First-principles data

Q: What does PBEsol give for WMoN2 (P3m1) (-1.5% biaxial strain parallel to (0001))?
A: The electronic density of states near the Fermi level (within about 0.2 eV) is 0.628 states/eV per atom, the E_strain is 7.232 meV atom⁻¹ and the half-trace of the in-plane stress tensor (compression negative) is -6.894 GPa.

Task: estimate the PBE result for Pd8PI (P-4).
Answer: electronic density of states near the Fermi level (within about 0.2 eV) 0.481 states/eV per atom

Q: What does PBE give for Ga2AlNAs2 (P3m1) (+0.75% biaxial strain parallel to (0001))?
A: The perpendicular strain ε⊥ along the (0001) normal is -0.377 %.

Task: estimate the r²SCAN+rVV10 result for rhombohedral BiAlO3 (at 2.5 GPa).
Answer: cell volume per atom 10.8 Å3/atom

Task: estimate the PBE result for ZrTi3O8 (C222).
Answer: calculated E_gap 2.31 eV

Task: estimate the r²SCAN result for Ni4GeSi3 (Amm2) (+0.75% biaxial strain parallel to (001)).
Answer: cell volume per atom 11.9 Å3/atom

Task: estimate the PBE+D3(BJ) result for zinc-blende GaAs (F-43m).
Answer: cell volume per atom 23.2 Å3/atom
In experiments on GaAs (F-43m), the volume is 22.59 Å³/atom (diffraction).

Task: estimate the PET-OMat-S (machine-learned potential) result for GaAl2Sb2As (P3m1) (remark: without LO-TO splitting).
Answer: ω_max(Γ) 347 1/cm

Task: estimate the PBE result for MgScYO4 (Aem2) (at 6 GPa).
Answer: cell volume per atom 11.6 Å3/atom

Task: estimate the PBEsol result for Co2GeSi (P2_1) (under uniaxial strain of -1% in the [100] direction).
Answer: E_strain 0.948 meV atom⁻¹ and axial stress under uniaxial loading (tensile positive) -2.681 GPa

Task: estimate the HSE03 result for zinc-blende TiC (F-43m).
Answer: calculated E_gap 0.92 eV

Q: What does rigid-ion Morse (force field) give for cubic BaTiO3 (Pm-3m) (started as Pmmm)?
A: The cell volume per atom is 12.8 Å3/atom.
Experimentally, it has a volume of 12.89 Å³/atom (diffraction).